[LDA] chalcopyrite AgGaS2 (space group I-42d): mean atomic volume = 21 Å³/atom [measured: volume 21.15 Å³/atom (diffraction)]
[SevenNet-l3i5 (machine-learned potential)] hexagonal La2O2S (space group #164): mean atomic volume = 20 Å³/atom [measured: volume 19.70 Å³/atom (diffraction)]
[PBE] InGaO3 (space group #161): mean atomic volume = 11 Å³/atom [measured: InGaO3 (P63/mmc): volume 11.42 Å³/atom (diffraction)]
[EAM (force field)] L12 Fe3Pt (space group Pm-3m): mean atomic volume = 12 Å³/atom [measured: volume 12.97 Å³/atom (diffraction)]
[r2SCAN] FeB2 (space group Pnma): mean atomic volume = 7 Å³/atom [measured: FeB2 (P6/mmm): volume 8.12 Å³/atom (diffraction)]
[PET-MAD-S 1.6 (machine-learned potential)] Sn2Sb2Te5 (space group #8): mean atomic volume = 34 Å³/atom
[PBE] TiTaCAl (space group #160): mean atomic volume = 14 Å³/atom
[PET-OMat-S (machine-learned potential)] CoAl4 (space group I4/m): mean atomic volume = 14 Å³/atom
[PBEsol] ordered Al0.75Ga0.25As0.5Sb0.5 (space group #6): mean atomic volume = 26 Å³/atom
[PBE] AlGa3O6 (space group Cm): mean atomic volume = 11 Å³/atom
[MACE-MPA-0 (machine-learned potential)] Zr3CN2 (space group #182): mean atomic volume = 13 Å³/atom
[PET-OMat-S (machine-learned potential)] Nb3MoCo2 (space group #42): mean atomic volume = 15 Å³/atom
[PBEsol] ZnCd3Te4 (space group P-43m): mean atomic volume = 33 Å³/atom
[PBEsol+D3(BJ)] ordered Cd0.4Zn0.6S (space group #160): mean atomic volume = 21 Å³/atom
[LDA] chalcopyrite CdGeAs2: mean atomic volume = 24 Å³/atom
[r2SCAN] B1 CdO: mean atomic volume = 13 Å³/atom [measured: volume 12.95 Å³/atom (diffraction)]
[PBE] Mo: mean atomic volume = 16 Å³/atom [measured: volume 15.59 Å³/atom (diffraction)]
[MACE-MPA-0 (machine-learned potential)] Au: mean atomic volume = 18 Å³/atom [measured: volume 16.96 Å³/atom (diffraction)]
[PET-OMat-S (machine-learned potential)] FeB-type YNi (space group Pnma): mean atomic volume = 20 Å³/atom [measured: volume 20.34 Å³/atom (diffraction)]
[r2SCAN] Si4C3Sn (space group Pm): mean atomic volume = 14 Å³/atom
[Stillinger-Weber (force field)] cubic CdS (space group #216): mean atomic volume = 25 Å³/atom [measured: volume 24.81 Å³/atom (diffraction)]
[PET-MAD-S 1.6 (machine-learned potential)] ordered Ba0.5Sr0.5 (space group #221): mean atomic volume = 60 Å³/atom
[MACE-MPA-0+D3(BJ) (machine-learned potential)] ordered In0.2Ga0.4Al0.4Sb (space group #160): mean atomic volume = 30 Å³/atom
[PBEsol] Li2TaO2 (space group #164): mean atomic volume = 9 Å³/atom
[PBEsol] MoRh (space group #187): mean atomic volume = 14 Å³/atom
[PBEsol] K2PdCl4 (space group #123): mean atomic volume = 29 Å³/atom [measured: volume 28.77 Å³/atom (diffraction)]
[rigid-ion Morse (force field)] ZrTi3O8 (space group I-42m): mean atomic volume = 11 Å³/atom
[PBEsol] Al2InNP2 (space group Pm): mean atomic volume = 18 Å³/atom
[MACE-MPA-0 (machine-learned potential)] RhCo4 (space group #71): mean atomic volume = 12 Å³/atom
[MACE-MPA-0 (machine-learned potential)] rock-salt NaF (space group Fm-3m): mean atomic volume = 13 Å³/atom [measured: volume 12.49 Å³/atom (341 K, diffraction)]
[PET-OMat-S (machine-learned potential)] TiSn3S4TeSe3 (space group R3m): mean atomic volume = 26 Å³/atom
[SevenNet-l3i5 (machine-learned potential)] ordered SrHf0.5Ti0.5O3 (space group #123): mean atomic volume = 13 Å³/atom